First-principles data

| crystal | symmetry | method | lattice constant a [Å] | lattice constant b [Å] | lattice constant c [Å] | experiment |
|---|---|---|---|---|---|---|
| Bi2I4O13 | P212121 | r²SCAN | 5.763 | 12.386 | 16.952 | a = 5.683, b = 12.394, c = 16.849 Å (163 K, diffraction, on the paper's own axes) |